As measured, unstrained HgSe (F-43m) has a highest zone-centre phonon of 133 cm⁻¹ (90 K, Raman scattering). According to PET-OMat-S (machine-learned potential), tiemannite (HgSe) ((110)-plane biaxial strain: -2%) (remark: without LO-TO splitting) has a top zone-centre optical mode of 123 cm⁻¹.
At the r2SCAN level, intermetallic CaZn₂In (P4/mmm) (remark: without LO-TO splitting) shows a top zone-centre optical mode of 214 cm⁻¹.
At the HSE06 level, GaB₂ (gallium boride) (P6/mmm) (keeping the AlB₂ lattice) (remark: without LO-TO splitting) shows a top zone-centre optical mode of 996 cm⁻¹.
Measurements on GaAs (F-43m) find a highest zone-centre phonon of 268.2 cm⁻¹ (far-infrared ellipsometry). At the rVV10 level, GaAs (gallium arsenide) (P4/nmm) (remark: without LO-TO splitting) shows a top zone-centre optical mode of 232 cm⁻¹.
When CdP2 (P43212) is measured, the highest zone-centre phonon is 465.7 cm⁻¹ (single crystal, infrared reflectance). According to r2SCAN, CdP₂ (cadmium phosphide) (P6₃/mmc) (remark: without LO-TO splitting) has a top zone-centre optical mode of 537 cm⁻¹.
At the r2SCAN level, CrB-type YSi (Cmcm) (+1.6% uniaxial strain along [100]) (remark: without LO-TO splitting) shows a top zone-centre optical mode of 340 cm⁻¹.
According to MACE-MPA-0 (machine-learned potential), ZrFe2Ga (Fm-3m) (remark: without LO-TO splitting) has a top zone-centre optical mode of 188 cm⁻¹.
At the r2SCAN level, ZnCd₂Al₃Bi₃Te₃ (Cm) (remark: without LO-TO splitting) shows a top zone-centre optical mode of 297 cm⁻¹.
According to HSE06, MAX-phase Mo₂GaC (uniaxial strain ∥ [11̄00]: -1%) (remark: without LO-TO splitting) has a top zone-centre optical mode of 655 cm⁻¹.
At the PET-OMat-S (machine-learned potential) level, intermetallic CoCuAl (I4mm) (remark: without LO-TO splitting) shows a top zone-centre optical mode of 312 cm⁻¹.
At the PBEsol level, β-MoGe2 (I4/mmm) (+3% shear strain between [001] and [100]) (remark: without LO-TO splitting) shows a top zone-centre optical mode of 265 cm⁻¹.
According to r2SCAN, LiCa2AgCl6 (R3) (remark: without LO-TO splitting) has a top zone-centre optical mode of 249 cm⁻¹.
According to r2SCAN+D3(BJ)-ATM, RbPtO₆Cl (P312) (remark: without LO-TO splitting) has a top zone-centre optical mode of 752 cm⁻¹.
According to GFN1-xTB (tight binding), Ag2ZnI4 (P-42m) (remark: without LO-TO splitting) has a top zone-centre optical mode of 156 cm⁻¹.
According to PBEsol, Hf2CrRh (P4/mmm) (remark: without LO-TO splitting) has a top zone-centre optical mode of 244 cm⁻¹.
According to LDA, ScInPbCl6 (P312) (on the lattice of ScInPbBr6) (remark: without LO-TO splitting) has a top zone-centre optical mode of 262 cm⁻¹.
According to PBEsol, MgCdZn₂S₄ (magnesium cadmium zinc sulfide) (I4̄2m) (uniaxially strained by +1.5% along [110], zero transverse strain) (remark: without LO-TO splitting) has a top zone-centre optical mode of 359 cm⁻¹.
According to PBEsol, GaAl₄As₄Sb (Imm2) (remark: without LO-TO splitting) has a top zone-centre optical mode of 372 cm⁻¹.
According to r2SCAN, KMnSe₂ (potassium manganese selenide) (I4̄m2) (remark: without LO-TO splitting) has a top zone-centre optical mode of 256 cm⁻¹.
According to MACE-MPA-0 (machine-learned potential), intermetallic Lu₂PdAg (P4/mmm) (uniaxial strain ∥ [110]: +1%) (remark: without LO-TO splitting) has a top zone-centre optical mode of 92 cm⁻¹.
According to MACE-MPA-0 (machine-learned potential), intermetallic PtNiCuAl₃ (P4mm) (remark: without LO-TO splitting) has a top zone-centre optical mode of 329 cm⁻¹.
According to r2SCAN, fluorite-type PtSn₂ ((110)-plane biaxial strain: +2.4%) (remark: without LO-TO splitting) has a top zone-centre optical mode of 144 cm⁻¹.
At the r2SCAN level, B19 MoRh (Pmma) (uniaxial strain ∥ [010]: +2.4%) (remark: without LO-TO splitting) shows a top zone-centre optical mode of 216 cm⁻¹.
When unstrained HfS2 (P-3m1) is measured, the highest zone-centre phonon is 336 cm⁻¹ (single crystal, Raman scattering). At the r2SCAN+D3(BJ) level, 1T-HfS2 (P-3m1) (+2.4% uniaxial strain along [1-100]) (remark: without LO-TO splitting) shows a top zone-centre optical mode of 333 cm⁻¹.
At the PBEsol level, intermetallic TaMoRu₃Rh₃ (P6̄m2) (remark: without LO-TO splitting) shows a top zone-centre optical mode of 251 cm⁻¹.
In experiments on GeO2 (rutile-type, P42/mnm), the highest zone-centre phonon is 873 cm⁻¹ (300 K, micro-Raman spectroscopy). According to PET-OMat-S (machine-learned potential), GeO₂ (I4₁/amd) (remark: without LO-TO splitting) has a top zone-centre optical mode of 770 cm⁻¹.
According to PBEsol, ScIrGa2 (Cmcm) (+1.5% uniaxial strain along [010]) (remark: without LO-TO splitting) has a top zone-centre optical mode of 239 cm⁻¹.
At the PBEsol level, Ga2NAs (P-4m2) (remark: without LO-TO splitting) shows a top zone-centre optical mode of 502 cm⁻¹.
Experimentally, unstrained Ge (4-layer polytype, P63/mmc) has a highest zone-centre phonon of 299 cm⁻¹ (powder, Raman). At the r2SCAN level, hexagonal-diamond Ge (P6₃/mmc) (applied [0001]–[112̄0] shear of +4.5%) (remark: without LO-TO splitting) shows a top zone-centre optical mode of 295 cm⁻¹.
At the EAM (force field) level, Zr2Fe2Al (Immm) (+1.5% uniaxial strain along [100]) (remark: without LO-TO splitting) shows a top zone-centre optical mode of 347 cm⁻¹.
According to HSE06, ThCr2Si2-type LaNi₂As₂ ((001)-plane biaxial strain: +1.5%) (remark: without LO-TO splitting) has a top zone-centre optical mode of 226 cm⁻¹.
According to LDA, Li₂MgZnSb₂ (lithium magnesium zinc antimonide) (P4̄m2) (remark: without LO-TO splitting) has a top zone-centre optical mode of 362 cm⁻¹.